Crystal & Symmetry & System & observed & Functional & Remark & Result \\
\hline
CaSbO3 & C2/m & lattice parameters set to BaSbO3 values & - & PBEsol & - & compression modulus 79 GPa \\
SrMoTeO6 & P312 & lattice parameters set to SrMnTeO6 values & - & PBEsol & - & average nearest-neighbor distance ⟨dNN⟩ 1.986 Å; average distance from the Mo site to its 6 nearest neighbors 1.919 Å \\
tetrataenite (NiFe) & - & - & NiFe (alloy, Fm-3m): ordered moment = 2.6 μB (for Fe, neutron diffuse scattering) & LDA & not the ground state & DOS within ~0.4 eV of EF 1.407 states/eV per atom; largest atomic spin magnetic moment 2.100 μB \\
Be2BO3H & R-3c & (0001)-plane biaxial strain: +3%, cell clamped out of plane & - & HSEsol & - & calculated band gap 7.35 eV \\
CuAgPtNiAl4 & Pmmm & - & - & HSE12s & - & calculated band gap 0.00 eV \\
ramsdellite TiO2 & Pnma & - & TiO2 (phase not stated): band gap = 3.0 eV (298 K) & HSE12 & - & calculated band gap 4.62 eV \\
GeSi6C6Sn & R3m & - & - & LAK & doubtful: it includes the strain energy of another functional's geometry & E_f 0.19 eV/atom \\
BaVCoP2 & I-4m2 & at p = 6 GPa & - & MN15-L & - & net magnetic moment μ 0.46 μB per atom \\
ZnAl4As4S & R3m & - & - & HSE06 & - & E_f -0.69 eV/atom \\
Pd2CoSn4 & C2/m & - & - & r²SCAN & - & E_f -0.20 eV/atom \\
Ba2TeSe & P4/mmm & - & - & PBEsol & - & hole conductivity effective mass (directional harmonic mean) 0.233 m₀ \\
Ga2Al4N3P3 & P3m1 & - & - & rev-vdW-DF2 & - & volume per atom 15.3 A^3/atom \\
Ag2LaRh & Cmcm & - & - & PBEsol & - & volume per atom 20.5 A^3/atom \\
VMnPd6 & P4/mmm & - & - & MACE-MPA-0 (machine-learned potential) & - & E_f -0.27 eV/atom \\
Hg2Cd6S7Se & P3m1 & - & - & PBEsol & - & median optical transition energy 4.449 eV \\
C12H16Cl4N2O6Pt & P-1 & at p = 2 GPa & - & HSE06+D3(BJ) & - & calculated min. direct gap 2.720 eV \\
Fe2TeSeS2 & Pm & - & - & LAK & - & DOS within ~0.2 eV of EF 0.108 states/eV per atom \\
Li6AsBi & P-6m2 & - & - & HSEsol & - & calculated band gap 0.65 eV \\
Ce2HfO6 & P-3m1 & -3% [0001] uniaxial strain & - & r²SCAN & - & mean strain normal to the load axis 1.116 % \\
Ag2CdGeS4 & I-42m & - & - & PET-MAD-S 1.6 (machine-learned potential) & - & compression modulus 56 GPa \\
SrGaP2O8 & C2/m & - & - & MACE-MPA-0 (machine-learned potential) & - & lowest zone-center optical phonon frequency (negative if imaginary) -49.41 1/cm \\
Sr3Fe2CuO8 & Pmmm & - & - & WC & - & net magnetic moment μ 0.53 μB per atom \\
ordered Nb0.5Ta0.5Ir3 & P-6m2 & - & - & PBEsol & - & volume per atom 14.6 A^3/atom \\
ScHfCoZn & P4mm & spins alternating (100) planes & - & r²SCAN & - & DOS within ~0.4 eV of EF 0.603 states/eV per atom \\